GaVTiC (#164)
functional: r2SCAN, at 300 K with vibrations
volume at 300 K with vibrations by r2SCAN: 12.80 Å³ per atom

ScRuSi (P-62m)
functional: r2SCAN, at 300 K with vibrations
volume at 300 K with vibrations by r2SCAN: 15.49 Å³ per atom

zinc blende beryllium polonide (#216)
functional: r2SCAN, at 300 K with vibrations
volume at 300 K with vibrations by r2SCAN: 25.60 Å³ per atom

V5B6 (#65)
functional: r2SCAN, at 300 K with vibrations
volume at 300 K with vibrations by r2SCAN: 8.72 Å³ per atom

bcc Fe (Im-3m)
functional: r2SCAN, at 300 K with vibrations
volume at 300 K with vibrations by r2SCAN: 11.92 Å³ per atom
measured: volume = 11.76 Å³/atom (298 K, diffraction)

Bi2Ba2O2Te3 (#12)
functional: r2SCAN+rVV10, at 300 K with vibrations
volume at 300 K with vibrations by r2SCAN: 30.41 Å³ per atom

In2SbP (#122)
functional: r2SCAN, at 300 K with vibrations
volume at 300 K with vibrations by r2SCAN: 30.28 Å³ per atom

CF-type monocalcium aluminate
functional: r2SCAN, at 300 K with vibrations
volume at 300 K with vibrations by r2SCAN: 9.53 Å³ per atom
measured: CaAl2O4 (P21/c): volume = 12.76 Å³/atom (diffraction)